{"compound": "Mo1 S4 Se2 W2", "space_group": "Cm", "method": "HSE06@PBE", "calculated E_gap [eV]": 1.34}
{"compound": "Eu3 S1 Te2", "space_group": "P-3m1", "method": "WC", "calculated E_gap [eV]": 0.00}
{"compound": "CuFe", "space_group": "P-6m2", "system": "-3% biaxial strain in the (10-10) plane", "method": "GGA-PBE", "calculated E_gap [eV]": 0.00}
{"compound": "C2 Pb5 Si1", "space_group": "P3m1", "system": "-1.5% biaxial strain in the (0001) plane", "method": "r²SCAN", "calculated E_gap [eV]": 0.00}
{"compound": "bismuth tungstate", "space_group": "Cmce", "method": "HSE06@PBE", "calculated E_gap [eV]": 1.99}
{"compound": "rubidium fluoride", "space_group": "F-43m", "method": "PBE0", "calculated E_gap [eV]": 7.27, "measured": "RbF (rock salt, Fm-3m): band gap 10.3 eV (mostly low-temperature values)"}
{"compound": "Mo3 Nb1 S4 Se4", "space_group": "P3m1", "method": "LDA (VWN)", "calculated E_gap [eV]": 0.00}
{"compound": "Pb3 Pt4 Si1", "space_group": "Pm", "system": "on the lattice of Pt4SiGe3", "method": "TPSS", "calculated E_gap [eV]": 0.00}
{"compound": "Ga3AlP3As", "space_group": "Amm2", "system": "+2.4% uniaxial strain along [100], other dimensions held", "method": "PBE0@PBE", "calculated E_gap [eV]": 2.51}
{"compound": "Mg1 S1 Se1 Sn1", "space_group": "P-6m2", "system": "at 6 GPa", "method": "r²SCANh", "calculated E_gap [eV]": 0.00}
{"compound": "Au6 Co1 Si1", "space_group": "P4/mmm", "system": "on the lattice of CoPd6Si", "method": "GGA-PBEsol", "calculated E_gap [eV]": 0.00}
{"compound": "Co6 Ta1 V1", "space_group": "P-6m2", "system": "at 12 GPa", "method": "WC+SOC", "calculated E_gap [eV]": 0.00}
{"compound": "thenardite-type silver sulphate", "system": "-2% biaxial strain in the (100) plane", "method": "HSE06@PBE", "calculated E_gap [eV]": 3.04, "measured": "Ag2SO4 (Fddd): optical gap 3.86 eV (at room temperature, by diffuse reflectance, on a polycrystalline sample)"}
{"compound": "ordered K1.5Na0.5TeO3", "space_group": "P-3", "system": "-1.2% biaxial strain in the (0001) plane", "method": "PBE+D3(BJ)", "calculated E_gap [eV]": 3.48}
{"compound": "aluminum", "space_group": "I4_1/amd", "method": "TPSS", "calculated E_gap [eV]": 0.00, "measured": "Al (phase not stated): band gap 0 eV (a metal, no gap)"}
{"compound": "Cd1 Fe1 S2 Sb2", "space_group": "Pm", "method": "SCAN", "calculated E_gap [eV]": 0.00}
{"compound": "ordered LiTa0.5Nb0.5O3", "space_group": "R-3", "system": "-1% biaxial strain in the (0001) plane", "method": "mBJ", "calculated E_gap [eV]": 3.71}
{"compound": "hexagonal sodium antimonide", "system": "+1.5% biaxial strain in the (0001) plane, other dimensions held", "method": "PBE+D3(BJ)", "calculated E_gap [eV]": 0.51, "measured": "unstrained Na3Sb (α, P63/mmc): band gap 1.1 eV"}
{"compound": "Ge1 N4 Si1 Sn1", "space_group": "P2_1/m", "method": "HSE06@PBE", "calculated E_gap [eV]": 3.29}
{"compound": "Mo1 O9 W2", "space_group": "P-3m1", "method": "GGA-PBEsol", "calculated E_gap [eV]": 0.27}
{"compound": "ordered Ga0.5Al0.5N", "space_group": "P3m1", "system": "+2% biaxial strain in the (0001) plane", "method": "PBE+D3(BJ)", "calculated E_gap [eV]": 2.44}
{"compound": "2H-tantalum disulfide", "method": "r²SCAN+rVV10", "calculated E_gap [eV]": 0.00}
{"compound": "In1 O6 Sr2 V1", "space_group": "Fm-3m", "system": "+2.25% shear strain between [110] and [001]", "method": "PBE0", "calculated E_gap [eV]": 3.82}
{"compound": "niobium indium carbide", "space_group": "P6_3/mmc", "system": "on the lattice of Hf2InC", "method": "optB88-vdW", "calculated E_gap [eV]": 0.00, "measured": "unstrained Nb2InC (P63/mmc): band gap 0 eV (a metal, no gap)"}
{"compound": "ordered MoSe0.5Te1.5", "space_group": "P3m1", "system": "-1.2% biaxial strain in the (0001) plane", "method": "GW (G₀W₀@PBEsol)", "calculated E_gap [eV]": 0.98}
{"compound": "Ag1 Li1 S1", "space_group": "Cmcm", "system": "-1% biaxial strain in the (010) plane", "method": "HSE06@PBE", "calculated E_gap [eV]": 2.21}
{"compound": "ordered In0.5Ga0.5P", "space_group": "P3m1", "system": "+1.6% biaxial strain in the (0001) plane", "method": "HSE06@PBE", "calculated E_gap [eV]": 1.22, "measured": "In0.5Ga0.5P (phase not stated): band gap 1.83 eV (p-type layer in tandem cell)"}
{"compound": "WSTe", "space_group": "R3m", "system": "+1% biaxial strain in the (0001) plane", "method": "GGA-PBEsol", "calculated E_gap [eV]": 0.42}
{"compound": "TaNi3Cu3Ga", "space_group": "Pmmm", "system": "-1.6% uniaxial strain along [100]", "method": "GGA-PBE", "calculated E_gap [eV]": 0.00}
{"compound": "tetragonal bismuth titanate", "system": "started as Fmmm", "method": "HSE", "calculated E_gap [eV]": 2.67, "measured": "Bi4Ti3O12 (phase not stated): band gap 3.1 eV"}
{"compound": "Bi1 I6 Sb1", "system": "2D sheet", "method": "GGA-PBE", "calculated E_gap [eV]": 2.34}
{"compound": "NiSe", "space_group": "P4/nmm", "system": "on the lattice of CuSe", "method": "r²SCAN+rVV10", "calculated E_gap [eV]": 0.00}